Within PBE, GaAl2N3 (P3m1) (-3% biaxial strain in the (0001) plane, other dimensions held) is found to have a computed smallest direct gap of 3.000 eV. When GaAl2N3 (alloy, P63mc) is measured, the band gap is 4.87 eV (film, optical transmittance and reflectance).

tetragonal W$_7$Mo (#115) was studied in PBEsol (remark: doubtful), where its density of states within about 0.2 eV of the Fermi level equals 0.399 states/eV per atom.

Within PBE+U, orthorhombic Lu$_3$MnO$_6$ (#36) is found to have a formation energy of -3.5 eV/atom.

Within rev-vdW-DF2, a two-dimensional structure of MoReSe$_4$ (uniaxial strain of +2.25% parallel to the shortest primitive vector) is found to have a density of states within about 0.2 eV of the Fermi level of 0.535 states/eV per atom, an energy relative to the unstrained cell of 4.183 meV/atom and a uniaxial stress, positive in tension of 1.721 N/m.